compound  symmetry  case  experimental value  theory  remark  result
MgZn3SnO6  #160  -  -  SevenNet-l3i5 (machine-learned potential)  -  compression modulus 129 GPa
TaNb3Mo2C3  #156  -  -  r2SCAN meta-GGA  -  formation energy -0.49 eV/atom
TiPdGe  P-62m  -  -  r²SCAN+rVV10  doubtful: it includes the strain energy of another functional's geometry  formation energy -0.73 eV/atom
vacancy-ordered double perovskite Cs2SnBr6  -  -  -  DFT-LDA  -  calculated direct band gap 0.953 eV
Pt2NI  #115  -  -  SCAN  doubtful: it includes the strain energy of another functional's geometry  formation energy 0.62 eV/atom
Ba2N  #166  -  -  revPBE  -  density of states within about 0.2 eV of the Fermi energy 0.592 states/eV per atom; average Fermi velocity 2.850 10⁵ m/s
CdSnSSe  #123  at 4 gigapascals  -  DFT (PBEsol)  -  atomic volume 21.8 Å^3/atom
GeSi3O8  P321  -2% biaxial strain in the (0001) plane  -  rigid-ion Morse (force field)  -  atomic volume 17.1 Å^3/atom
Hf2ZrTaSe8  -  2D sheet, -0.5% in-plane uniaxial strain perpendicular to the shortest lattice vector  -  DFT (PBEsol)  -  lattice parameter a 3.639 Å; b-axis lattice constant 12.55 Å; mean nearest-neighbour distance 2.620 Å; geometric thickness (center to center of the outermost atoms) 3.242 Å; minimum first-shell distance around Ta 2.586 Å; maximum distance from Ta to its first-shell neighbors 2.601 Å
Al2GeSiO7  #8  -  -  DFT (PBEsol)  -  atomic volume 10.5 Å^3/atom
B4N3P  #44  -  -  PBE+D3(BJ)  without LO-TO splitting  ω_max(Γ) 1531 cm⁻¹
HfO2  #154  -  -  DFT (PBEsol)  -  energy difference ΔE vs. the rutile-type polymorph 347.7 meV per atom
BiSbS3  -  2D sheet, ε_biax = -1.6% in plane  -  DFT-LDA  -  E_strain 4.685 meV per atom; mean in-plane stress (σ_xx + σ_yy)/2 (negative in compression) -1.731 N/m
Fe3CoPdCu  Amm2  -  -  DFT (PBEsol)  -  atomic volume 11.8 Å^3/atom
GdY  #166  -  -  r2SCAN meta-GGA  not the ground state  density of states within about 0.2 eV of the Fermi energy 1.147 states/eV per atom; average Fermi velocity 3.335 10⁵ m/s; spin polarisation near the Fermi level 37.89 %; max. atomic spin moment m_s 7.233 μ_B
MgTlGe  P63mc  -  -  r2SCAN meta-GGA  doubtful: it includes the strain energy of another functional's geometry  formation energy 0.15 eV/atom
Sc3InGa2N6  #8  -  -  DFT (PBEsol)  -  hole effective mass m_h* harmonically averaged over directions 0.659 m_e
WS2  #194  +2.4% uniaxial deformation along [11-20]  unstrained WS2 (2H, P63/mmc): band gap = 1.4 eV (bulk, indirect)  GW (G₀W₀@PBE)  -  calculated band gap 1.32 eV
Cs2AgLaCl6  #225  -  -  PBEsol+D3(BJ)  doubtful: it includes the strain energy of another functional's geometry  formation energy -1.98 eV/atom
Zn3P2O8  #15  -  -  DFT (PBE)  doubtful  hole effective mass m_h* harmonically averaged over directions 3.404 m_e
CaC2-II  -  -  highest zone-centre phonon = 1874 cm⁻¹ (powder, Raman)  DFT (PBE)  without LO-TO splitting  ω_max(Γ) 1875 cm⁻¹
WMo3S3Se5  P3m1  +3% shear strain between [0001] and [1-100]  -  r2SCAN meta-GGA  -  m_e* 0.60 m_e
Ru5Si3  Pbam  +2.4% uniaxial strain along [001], other dimensions held  -  PET-OMat-S (machine-learned potential)  -  E_strain 9.331 meV per atom; applied uniaxial stress (σ > 0 for tension) 9.247 GPa
CaF2  Fm-3m  -  band gap = 11.8 eV  GW (G₀W₀@PBE)  -  calculated band gap 10.34 eV